## C15 ScNi2
r²SCAN results
atomic volume: 13.4 Å³/atom
measured: volume 13.84 Å³/atom (diffraction)

## Hg3CdTe4 (space group P-43m)
r2SCAN+rVV10 results
atomic volume: 34.7 Å³/atom

## Ir2 O1 Y6 (space group P21/c, No. 14)
r²SCAN results
atomic volume: 23.6 Å³/atom

## LiSO3F (space group C2/m)
r2SCAN+rVV10 results
atomic volume: 12.2 Å³/atom
measured: volume 13.50 Å³/atom (diffraction)

## Au1 Ba1 Sb1 (space group P63/mmc, No. 194)
GGA-PBEsol results
atomic volume: 30.0 Å³/atom
measured: volume 30.23 Å³/atom (diffraction)

## antiperovskite La3PbC
r²SCAN results
atomic volume: 28.7 Å³/atom

## Ge1 Nb1 Sb1 (space group P4/nmm, No. 129)
r²SCAN results
atomic volume: 19.1 Å³/atom

## MoSi2-type Ti2Zn (space group I4/mmm, No. 139)
r²SCAN results
atomic volume: 16.1 Å³/atom

## Au3 Hf2 Rh1 (space group P4mm, No. 99)
r²SCAN results
atomic volume: 17.8 Å³/atom

## Fe1 Ga2 Zr6 (space group P-62m, No. 189)
GGA-PBEsol results
atomic volume: 19.1 Å³/atom

## Hf1 O4 Sn1 (space group Cmmm, No. 65)
r2SCAN+rVV10 results
atomic volume: 12.3 Å³/atom

## Ga1 Ni1 Ta4 (space group I422, No. 97)
r²SCAN results
atomic volume: 16.1 Å³/atom

## AgMg2InS4 (space group Cm)
r2SCAN+rVV10 results
atomic volume: 23.3 Å³/atom

## CsCl-type cesium bromide (space group Pm-3m, No. 221)
r²SCAN results
atomic volume: 40.6 Å³/atom

## Ga1 Sc4 Te1 (space group Pnma, No. 62)
r²SCAN results
atomic volume: 22.3 Å³/atom

## Ag1 Mn1 O8 P2 (space group C2/m, No. 12)
r2SCAN+U results
atomic volume: 11.5 Å³/atom

## Ce1 Hf7 O16 (space group P1, No. 1)
r2SCAN+rVV10 results
atomic volume: 11.4 Å³/atom

## Bi1 Sc1 Te3 (space group R3m, No. 160)
optB88-vdW results
atomic volume: 32.7 Å³/atom

## BiGa2Se4 (space group P4/nnc)
r2SCAN+rVV10 results
atomic volume: 26.9 Å³/atom

## ErAl3Ge3 (space group R-3)
HSE results
atomic volume: 21.6 Å³/atom

## Al1 Ge1 (space group P-1, No. 2)
r²SCAN results
atomic volume: 21.2 Å³/atom

## Bi2 O1 Sr4 (space group I4mm, No. 107)
r2SCAN+rVV10 results
atomic volume: 31.3 Å³/atom

## Sc2Zr3N4 (space group P-3m1)
GGA-PBEsol results
atomic volume: 12.8 Å³/atom

## Ag2 Ga2 S3 Se1 (space group C2, No. 5)
HSE results
atomic volume: 22.6 Å³/atom